Computed values

1. LaScO3 in R3c: evGW0@PBEsol theoretical lowest direct bandgap 6.866 eV; vs observed: LaScO3 (Pnma): band gap = 6.0 eV (onset of optical conductivity)
2. Al2 Ga5 P3 Sb4 in R3m, at 6 GPa: DFT-HSE06 theoretical lowest direct bandgap 0.283 eV